First-principles data

formula  symmetry  system  expt.  theory  theoretical widest gap near the Fermi level [eV]  theoretical gap between filled and empty levels [eV]
delafossite silver aluminium oxide  R3̄m  Au_{Ag} defect, 1-in-7 replacement  undoped AgAlO2 (3-layer polytype, R-3m): band gap = 3.2 eV (powder, diffuse reflectance)  HSE06  2.693  2.693
Lu₄Zr₃O₁₂  P1  -  -  LC-ωPBE+SOC  11.54  11.54
CdGa₂Se₂Te₂  P1  Si_{Ga} defect (site 1 of 2), 1-in-10 replacement  -  HSE06  1.824  0.000
Cu₂CdSiS₄  Pmn2₁  -  band gap = 2.45 eV (wurtz-stannite, 300 K, indirect)  N12-SX  2.408  2.408